In the lab, GaN (F-43m) shows a = 4.5 Å (cubic) and a density of 6.095 g/cm³ (zincblende). Within PBEsol, zinc-blende GaN in #216 is found to have a lattice constant a of 4.498 Å, a density of 6.111 g/cm³, a mean distance to the nearest neighbour of 1.948 Å and a shortest distance between two atoms of 1.948 Å. LaHg in #123 (with +3% equibiaxial strain applied parallel to (001)) was studied in PBEsol, where its lattice constant a equals 3.957 Å and its lattice constant c equals 3.667 Å. Within HSE06@PBE, the (0001) surface of GaAlO3 in R-3 (17.7 Å film) is found to have an electron affinity of 2.34 eV. Within HSE06@PBE, a neutral missing O atom (v_O) (next to 1 Ge and 2 Sn) in Sn2GeSiO8 in #12 (cell size N_atoms = 36) is found to have a theoretical widest gap near the Fermi level of 2.972 eV and a theoretical gap between filled and empty levels of 2.972 eV. Within GFN1-xTB (tight binding), SnPbGe2Si20 in #1 is found to have a volume of 23.2 Å³ per atom. Within PBEsol, a Cd-for-Ga substitution (Cd_Ga) (site 1 of 2) in InGa2AlO6 in #8 (1/6 substitution) is found to have a net spin moment of the cell of 1 μB and a largest spin moment on one atom of 0.160 μB. Within GFN1-xTB (tight binding), Ti5S8 in #12 (remark: doubtful: it relaxed to a cell whose proportions differ from the given one's by over 8%) is found to have a density of states within about 0.4 eV of the Fermi level of 1.551 states/eV per atom. Within r2SCAN, the (11-20) surface of SrGaAl2As in #156 (4.2-Å-thick slab) is found to have a surface energy of 0.67 J/m². Within r2SCAN, Sn2GeHfO8 in Pmmm is found to have a lattice constant a of 3.133 Å, a lattice constant b of 6.614 Å, a lattice constant c of 6.691 Å, a density of 7.385 g/cm³, a mean distance to the nearest neighbour of 1.995 Å and a mean distance from Hf to its 6 nearest neighbours of 2.062 Å. In experiments on VMoO5 (P4/n), the volume is 13.30 Å³/atom (diffraction). Within r2SCAN+D3(BJ), VMoO5 in #85 is found to have a volume of 12.8 Å³ per atom. Experimentally, Ag (Fm-3m) has a mean surface energy of 1.14 J/m² (crystal-vapour). Within PET-MAD-S 1.6 (machine-learned potential), the (0001) surface of 4H-Ag in P63/mmc (7.0 Å film) is found to have a surface energy of 0.93 J/m². Ge3SiO8 in #3 was studied in PBEsol, where its lattice constant a equals 4.265 Å, its lattice constant b equals 5.273 Å and its lattice constant c equals 4.718 Å. Experiment gives NaSb (P21/c) a band gap of 0.82 eV. NaSb in #14 was studied in PBEsol, where its theoretical widest gap near the Fermi level equals 0.381 eV and its theoretical gap between filled and empty levels equals 0.381 eV. A sheet of SnSSe in P21/m (2 layers) was studied in PET-OMAD-S+D3(BJ) (machine-learned potential), where its cleavage energy equals 0.56 J/m². Within PBEsol, the (110) surface of Hf3AlN in #63 (12.6-Å-thick slab) is found to have a mean distance to the nearest neighbour of 2.300 Å, a distance between the film's outermost nuclei of 11.36 Å and a shortest distance between two atoms of 2.043 Å. Within PBEsol, a neutral Sb-on-In antisite (Sb_In) in zinc-blende InSb (cell size N_atoms = 32) (remark: doubtful: the moment doesn't fit the electron count, so bands are partly filled on this k-mesh) is found to have a theoretical gap between filled and empty levels of 0.000 eV.